Computed values

| formula | space group | system | experimental value | method | remark | result |
|---|---|---|---|---|---|---|
| tetragonal Ta5Ru3 | P4/mmm | - | - | HSEsol | doubtful: the average over energy may be far from the value at the Fermi level itself, and can even change the other way | density of states within about 0.2 eV of the Fermi level 0.785 states/eV per atom |
| orthorhombic ordered In0.25Ga0.25Al0.5N | Amm2 | biaxial ε∥ = -0.5%, (001) plane | - | MACE-MPA-0 (machine-learned potential) | - | volume 12.0 Å³ per atom |
| tetragonal MgZr2Al | P4/mmm | - | - | BEEF-vdW | - | elastic Debye temperature 359.6 K |
| Li4ZnCuAl2 | Cmmm | - | - | N12 | - | density of states within about 0.2 eV of the Fermi level 0.291 states/eV per atom |
| monoclinic ordered SrZr0.5Ti0.5O3 | Pm | - | - | r²SCAN | - | hole mass (harmonic mean over directions) 3.047 m_e; highest zone-centre vibration of the computed cell 833.8 cm⁻¹; energy of mixing from SrTiO3 and SrZrO3 in the P21/m structure 8.553 meV/atom |
| tetragonal GaBP2 | P-4m2 | +0.5% strain applied along the [001] axis | - | r²SCAN | - | lattice constant a 3.484 Å; lattice constant c 5.169 Å; density 3.771 g/cm³; mean distance to the nearest neighbour 2.115 Å; shortest distance from Ga to its first shell of neighbours 2.296 Å; longest distance from Ga to its first shell of neighbours 2.296 Å |
| tetragonal HfNb2Mo3 | P4/mmm | - | - | PET-OMAD-S (machine-learned potential) | - | volume 16.8 Å³ per atom |
| rhombohedral ordered NbSe1.75S0.25 | R3m | - | - | HSE06+D3(BJ) | - | density of states within about 0.4 eV of the Fermi level 0.530 states/eV per atom |
| monoclinic Mn5Mo | C2/m | - | - | PET-OMat-S (machine-learned potential) | - | formation energy 0.08 eV per atom |
| trigonal ordered GaP0.75As0.25 | P3m1 | biaxial ε∥ = -1%, (11-20) plane | GaP0.75As0.25 (alloy, F-43m): band gap 2.12 eV (300 K, indirect, single-crystal epitaxial film, optical measurement) | HISS | - | calculated band gap 2.01 eV |
| tetragonal Sr4Cu2N | I4/mmm | - | - | PBEsol | - | density of states within about 0.2 eV of the Fermi level 0.520 states/eV per atom; shear modulus (Hill average) 16.66 GPa; Young's modulus (Hill average) 42.94 GPa; elastic constant C11 69.82 GPa; elastic constant C12 10.16 GPa; elastic constant C13 23.77 GPa |
| tetragonal baria | P42/mnm | - | BaO (Fm-3m): highest zone-centre phonon 146 cm⁻¹ (infrared TO mode) | PBEsol | without LO-TO splitting | highest zone-center phonon frequency 386 cm⁻¹ |
| Mg2CdIr9 | Imm2 | - | - | HSE12 | - | volume 14.4 Å³ per atom |
| monoclinic BeCdHgZnS4 | Pm | - | - | r²SCAN | - | calculated band gap 1.68 eV |
| orthorhombic CaLaSi2 | Amm2 | - | - | LDA | - | volume 23.5 Å³ per atom |
| hexagonal TiNi6Si4 | P-6m2 | - | - | r²SCAN | - | volume 11.7 Å³ per atom |
| rhombohedral LuZnPO | R-3m | - | - | r²SCAN | - | hole mass (harmonic mean over directions) 0.360 m_e |
| AgAuC2N2S2 | Pmn21 | - | - | HSE06 | - | highest zone-centre vibration of the computed cell 2260 cm⁻¹ |
| tetragonal CaPbTi2O6 | P4mm | - | - | PBEsol | - | formation energy -2.79 eV per atom |
| orthorhombic LaYSe3 | Fdd2 | - | - | HSE06 | - | density 4.810 g/cm³; mean distance to the nearest neighbour 2.893 Å; lattice constant a 8.542 Å; lattice constant b 11.88 Å; lattice constant c 25.30 Å; mean distance from La to its 6 nearest neighbours 2.988 Å |
| cubic Ba2InPO6 | Fm-3m | - | - | r²SCAN | - | mean electron effective mass 0.22 electron masses |
| orthorhombic CsRbPbBrI3 | Imm2 | - | - | r²SCAN | - | hole mass (harmonic mean over directions) 0.318 m_e; highest zone-centre vibration of the computed cell 98.81 cm⁻¹ |
| ilmenite-type zinc metatitanate | R-3 | +2.4% biaxial strain in (0001), no Poisson relaxation | - | r²SCAN | - | mean distance to the nearest neighbour 1.924 Å; shortest distance from Zn to its first shell of neighbours 2.055 Å; longest distance from Zn to its first shell of neighbours 2.287 Å |
| orthorhombic Lu3ScS3O4 | Amm2 | - | - | MACE-MPA-0+D3(BJ) (machine-learned potential) | - | bulk modulus 105 GPa |